r-boron nitride, -1% [11-20] uniaxial strain
functional: r²SCAN+rVV10
calculated smallest direct gap: 5.395 eV
expt.: BN (hexagonal (layered), P63/mmc): smallest direct gap 6.42 eV (film, 300 K, photocurrent excitation spectroscopy)

LiK3S2 (P-4m2)
functional: GGA-PBEsol
calculated smallest direct gap: 2.536 eV

zinc selenide (ZnSe), under an applied pressure of 0.5 GPa
functional: N12-SX
calculated smallest direct gap: 2.519 eV
expt.: ZnSe (F-43m) at ambient pressure: band gap 2.71 eV (direct)

InHCl (Immm), on the lattice of InHBr
functional: r²SCAN
remark: doubtful: it relaxed to a cell whose proportions differ from the given one's by over 8%
calculated smallest direct gap: 2.853 eV

Na2SnTeO6 (R3), +2% strain along the [0001] axis, no transverse cell relaxation
functional: r²SCAN
calculated smallest direct gap: 3.423 eV

magnesium tin nitride (MgSnN2) (I-42d), +2% strain along the [100] axis, no transverse cell relaxation
functional: GGA-PBEsol
calculated smallest direct gap: 0.961 eV
expt.: unstrained MgSnN2 (alloy, Fm-3m): band gap 2.3 eV

In2AlGaB2N6 (P1)
functional: M06-SX
calculated smallest direct gap: 3.576 eV

CsK2RbAu2P2 (Pm), biaxially strained by +2% in the (001) plane, cell otherwise fixed
functional: r²SCAN+D3(BJ)
calculated smallest direct gap: 1.197 eV

Cd3S2Se (Imm2)
functional: GW (G0W0@HSE06)
calculated smallest direct gap: 2.191 eV

KAgTiF6 (P312)
functional: AM05
calculated smallest direct gap: 2.569 eV

LiIrSe2 (R-3m), +3% biaxial strain in the (11-20) plane, other dimensions held
functional: GGA-PBEsol
calculated smallest direct gap: 0.758 eV

Cd3Zn3S2Te4 (P3m1), shear strain of +2.25% between the [1-100] and [0001] directions
functional: CAM-B3LYP
calculated smallest direct gap: 3.382 eV
E_strain: 0.854 meV per atom
shear stress component: 0.419 GPa

Na2ZnHfSeS3 (Cm)
functional: r²SCAN
calculated smallest direct gap: 2.364 eV

Al4AsP3 (P3m1)
functional: HSE
calculated smallest direct gap: 2.815 eV

wurtzite beryllium selenide
functional: DD-r²SCANH
calculated smallest direct gap: 5.557 eV
expt.: BeSe (zincblende, F-43m): smallest direct gap 5.5 eV (direct gap at zone centre)

Ga4Te3Se (Pm), shear strain of +1.5% between the [100] and [010] directions
functional: HSE06+D3(BJ)
calculated smallest direct gap: 1.042 eV
E_strain: 0.651 meV per atom
shear stress component: 0.502 GPa